DFT results

GaAl2As3 in P3m1 (+1% biaxial strain in the (11-20) plane) was studied in GFN1-xTB (tight binding), where its volume per atom equals 22.7 A^3/atom.
Within MACE-MPA-0 (machine-learned potential), copper monoxide in P42/mmc (+1.5% [110]/[001] shear strain) is found to have a strain-induced change in total energy of 0.122 meV/atom and a shear stress σs of 0.233 GPa.
GeSi3C3Sn in P3m1 was studied in LDA, where its N(E) within ~0.2 eV of EF equals 0.132 states/eV per atom.
Within rVV10, ordered W0.5Mo0.5Te2 in P-6m2 (under uniaxial strain of +0.8% in the [1-100] direction) is found to have an average lateral strain of -0.164 %.
Within PW91, NbTi3O8 in Pmm2 ((010)-plane biaxial strain: -2.4%) (remark: doubtful) is found to have a N(E) within ~0.4 eV of EF of 0.324 states/eV per atom.
GeZrO4 in Pc was studied in PBEsol, where its heat of formation equals -2.64 eV per atom.
Within PBE, ScGa2AlO6 in R-3 (R-3 order with 100% unlike pairs) is found to have a calculated density of 4.990 g/cm3, a mean NN distance of 1.944 angstrom, an a of 5.090 angstrom and a c of 27.35 angstrom.
HfWSe8 in P422 was studied in revTPSS (remark: doubtful: it includes the strain energy of another functional's geometry), where its heat of formation equals -0.52 eV per atom.
Within LDA, ordered ScTa0.5Nb0.5O4 in P2 (under uniaxial strain of -1.2% in the [100] direction) is found to have a strain-induced change in total energy of 0.725 meV/atom and a uniaxial tensile stress (negative in compression) of -1.716 GPa.
ScInAlN3 in P3m1 ((0001)-plane biaxial strain: +2%) was studied in PBEsol, where its out-of-plane strain normal to (0001) equals -0.907 %.
Within LDA, ordered Co2Ge0.5Si0.5 in P-6m2 (in the unit cell of Pd4GeSi) is found to have a total magnetic moment per atom of 0.54 μB/atom.
Within PBE+U, Mn3SnP4O16 in Pm is found to have an a of 4.992 angstrom, a b of 6.074 angstrom, a c of 10.03 angstrom and a conventional unit cell angle β of 90.70 degrees.
Within PBE+U, LiGdMo2O8 in P2/c is found to have a volume per atom of 12.8 A^3/atom.
Within PBE, α-tin(II) oxide ((001) in-plane biaxial strain of +3%, no out-of-plane cell relaxation) is found to have a calculated minimum direct energy gap of 1.817 eV. In experiments on unstrained SnO (P4/nmm), the smallest direct gap is 2.27 eV.
MgZn2Se3 in P3m1 was studied in PBE, where its calculated E_gap equals 1.41 eV.
Within PBEsol, TiTaGe2Si2 in F222 is found to have a N(E) within ~0.2 eV of EF of 0.284 states/eV per atom.
Nd2Mn3FeGe4 in P-4m2 was studied in PBE, where its heat of formation equals -0.46 eV per atom.
Ba3Y2O5F2 in I4/mmm was studied in SevenNet-0 (machine-learned potential), where its elastic modulus C44 equals 28.71 GPa, its isotropic Poisson ratio (VRH) equals 0.309, its longitudinal wave velocity of the polycrystalline aggregate equals 5.082 km/s, its polycrystalline shear wave velocity equals 2.670 km/s and its Debye temperature derived from elastic moduli equals 334.4 K.
open-framework elemental silicon (Si24) ((001)-plane biaxial strain: -0.75%) was studied in SCC-DFTB (tight binding) (remark: without LO-TO splitting), where its maximum zone-center phonon frequency (no LO-TO splitting) equals 529 cm⁻¹. Experiment gives unstrained Si (diamond cubic, Fd-3m) a highest zone-centre phonon of 520 cm⁻¹ (single crystal, micro-Raman).
Within MACE-MPA-0 (machine-learned potential), InGaP2 in P3m1 is found to have a heat of formation of -0.29 eV per atom.
cubic lanthanum aluminum oxide in Pm-3m was studied in GW (G0W0@PBE), where its calculated minimum direct energy gap equals 4.968 eV. Experiment gives LaAlO3 (perovskite, R-3c) a band gap of 5.6 eV.
Within vdW-DF, VMoZn6 in P4/mmm ((100)-plane biaxial strain: +2.4%) is found to have a N(E) within ~0.2 eV of EF of 0.375 states/eV per atom, a strain-induced change in total energy of 10.13 meV/atom and a half-trace of the in-plane stress tensor (compression negative) of 4.303 GPa.
Tl2Pb2CuO6 in I4/mmm was studied in SevenNet-l3i5 (machine-learned potential) (remark: without LO-TO splitting), where its maximum zone-center phonon frequency (no LO-TO splitting) equals 611 cm⁻¹.
Within vdW-DF2, a two-dimensional crystal of tungsten(IV) selenide (remark: without LO-TO splitting) is found to have a maximum zone-center phonon frequency (no LO-TO splitting) of 269 cm⁻¹.